Calculated properties

Ge2ZrTiO6 (R3m)
functional: MACE-MPA-0 (machine-learned potential)
VRH shear modulus G: 29.91 GPa
E_Hill: 80.98 GPa
total energy with respect to the Pmm2 structure: -105.8 meV/atom
Poisson's ratio (Voigt–Reuss–Hill average): 0.354
isotropic aggregate VP: 5.417 km s⁻¹
S-wave velocity of the polycrystalline material: 2.576 km s⁻¹

TiWCo4 (F-43m, #216)
functional: EAM (force field)
VRH shear modulus G: 75.81 GPa
E_Hill: 201.2 GPa
elastic tensor component C11: 273.3 GPa
elastic tensor component C12: 154.1 GPa
elastic tensor component C44: 89.05 GPa

ScTi6Mo (P-6m2, #187)
functional: PET-OMAD-S (machine-learned potential)
VRH shear modulus G: 27.39 GPa
E_Hill: 76.40 GPa
elastic tensor component C11: 157.9 GPa
elastic tensor component C12: 107.5 GPa
elastic tensor component C13: 93.97 GPa
elastic tensor component C33: 181.1 GPa

ScGa2AlO6 (Cm, #8)
functional: MACE-MPA-0 (machine-learned potential)
VRH shear modulus G: 35.67 GPa
E_Hill: 98.42 GPa
Poisson's ratio (Voigt–Reuss–Hill average): 0.379
isotropic aggregate VP: 6.207 km s⁻¹
S-wave velocity of the polycrystalline material: 2.736 km s⁻¹
θD from elastic constants: 417.1 K

TaNbFe4In2 (R-3m, #166)
functional: MACE-MPA-0 (machine-learned potential)
VRH shear modulus G: 77.01 GPa
E_Hill: 200.3 GPa
elastic tensor component C11: 284.2 GPa
elastic tensor component C12: 117.4 GPa
elastic tensor component C13: 101.0 GPa
elastic tensor component C33: 299.0 GPa

TaVC2 (P4/mmm, #123)
functional: PET-OMat-S (machine-learned potential)
VRH shear modulus G: 190.3 GPa
E_Hill: 471.1 GPa
elastic tensor component C11: 551.2 GPa
elastic tensor component C12: 208.9 GPa
elastic tensor component C13: 136.1 GPa
elastic tensor component C33: 630.5 GPa

Mg2HgSeTe2 (P3m1, #156)
functional: SevenNet-0 (machine-learned potential)
VRH shear modulus G: 11.85 GPa
E_Hill: 32.02 GPa
elastic tensor component C11: 51.15 GPa
elastic tensor component C12: 26.48 GPa
elastic tensor component C13: 26.04 GPa
elastic tensor component C33: 63.64 GPa

SrBiO2Cl (Cmcm, #63), on the lattice of SrBiO2Br
functional: PET-OMat-S+D3(BJ) (machine-learned potential)
VRH shear modulus G: 18.71 GPa
E_Hill: 48.05 GPa
Poisson's ratio (Voigt–Reuss–Hill average): 0.284
isotropic aggregate VP: 3.284 km s⁻¹
S-wave velocity of the polycrystalline material: 1.803 km s⁻¹
θD from elastic constants: 216.9 K

Mn2SeTe (P-6m2, #187)
functional: MACE-MPA-0 (machine-learned potential)
VRH shear modulus G: 24.02 GPa
E_Hill: 61.28 GPa
Poisson's ratio (Voigt–Reuss–Hill average): 0.276
isotropic aggregate VP: 3.585 km s⁻¹
S-wave velocity of the polycrystalline material: 1.996 km s⁻¹
θD from elastic constants: 236.9 K

B2 NiAl (Pm-3m)
functional: EAM (force field)
VRH shear modulus G: 24.30 GPa
E_Hill: 67.41 GPa
elastic tensor component C11: 104.2 GPa
elastic tensor component C12: 97.28 GPa
elastic tensor component C44: 65.41 GPa
Poisson's ratio (Voigt–Reuss–Hill average): 0.387
experimental value: shear modulus = 71.5 GPa (polycrystal, 295 K), Young's modulus = 188 GPa (polycrystal, 298 K), C11 = 212 GPa, C12 = 137 GPa, C44 = 112 GPa (B2, single crystal, 298 K), Poisson's ratio = 0.313 (polycrystal, 295 K)

Bi2TiAlO6 (R3)
functional: MACE-MPA-0 (machine-learned potential)
VRH shear modulus G: 42.58 GPa
E_Hill: 113.6 GPa
elastic tensor component C11: 210.3 GPa
elastic tensor component C12: 121.5 GPa
elastic tensor component C13: 63.29 GPa
elastic tensor component C33: 148.1 GPa

Hg4Se3Te (P3m1, #156)
functional: SevenNet-l3i5 (machine-learned potential)
VRH shear modulus G: 10.65 GPa
E_Hill: 29.27 GPa
elastic tensor component C11: 53.55 GPa
elastic tensor component C12: 35.08 GPa
elastic tensor component C13: 27.43 GPa
elastic tensor component C33: 62.54 GPa

rock salt zinc monoxide
functional: SevenNet-l3i5 (machine-learned potential)
VRH shear modulus G: 60.03 GPa
E_Hill: 161.3 GPa
elastic tensor component C11: 227.9 GPa
elastic tensor component C12: 143.5 GPa
elastic tensor component C44: 76.05 GPa
experimental value: ZnO (P63mc): Young's modulus = 127 GPa (ceramic, 298 K, extrapolated to zero porosity); ZnO (zincite, P63mc): shear modulus = 44.2 GPa (polycrystal, 298 K, 99% dense, ultrasonic interferometry)

Pb4CdSe3Te2 (Cm)
functional: PET-OMAD-S (machine-learned potential)
VRH shear modulus G: 22.92 GPa
E_Hill: 59.45 GPa
Poisson's ratio (Voigt–Reuss–Hill average): 0.297
isotropic aggregate VP: 3.106 km s⁻¹
S-wave velocity of the polycrystalline material: 1.670 km s⁻¹
θD from elastic constants: 180.8 K

FeCo2Ni (Pmm2, #25)
functional: EAM (force field)
VRH shear modulus G: 56.28 GPa
E_Hill: 151.5 GPa
Poisson's ratio (Voigt–Reuss–Hill average): 0.346
isotropic aggregate VP: 5.257 km s⁻¹
S-wave velocity of the polycrystalline material: 2.551 km s⁻¹
θD from elastic constants: 382.0 K

Mg3HgS2Se2 (Cm, #8)
functional: PET-OMat-S (machine-learned potential)
VRH shear modulus G: 16.29 GPa
E_Hill: 43.92 GPa
Poisson's ratio (Voigt–Reuss–Hill average): 0.348
isotropic aggregate VP: 4.190 km s⁻¹
S-wave velocity of the polycrystalline material: 2.022 km s⁻¹
θD from elastic constants: 228.9 K